DFT results

Hf2 N2 O1 (space group I4/mmm, no. 139) by HSE06@PBE -> theoretical band gap 3.13 eV
WTiNbVO8 (space group Pm) by GGA-PBE (remark: doubtful: it includes the strain energy of another functional's geometry) -> ΔE_mix vs. Pm WTiV2O8 and Pm WTiNb2O8 -2.934 meV/atom
Hf2Zr2CN3 (space group Cmmm) by PET-OMAD-S (machine-learned potential) -> atomic volume 11.8 Å³/atom
ilmenite CoTiO3 by HSE -> largest local magnetic moment (spin contribution) 2.575 μB; vs expt.: ordered moment 3.08 μB (ilmenite, for Co, 1.5 K, neutron powder diffraction)
Al1 As3 Ga2 (space group Pm, no. 6), neutral vacant Al site (Va(Al)) (site 2 of 2), 24-atom cell, chemical potentials of the pure elements by LDA (remark: doubtful: it includes the strain energy of another functional's geometry) -> formation enthalpy 3.89 eV
Ag1 Cu1 In4 (space group I422, no. 97) by vdW-DF2 -> density of states within about 0.2 eV of the Fermi energy 0.427 states/eV per atom
zinc-blende AlP (space group F-43m), (110) surface, 17.4 Å film by GGA-PBEsol -> surface energy per unit area 1.00 J/m2
N1 Sc1 (space group I4/mmm, no. 139), C atom occupying a N lattice site (C(N)), -3% (001) epitaxial strain, dopant fraction 1/16 by MACE-MPA-0 (machine-learned potential) -> substitution energy E_sub 3.77 eV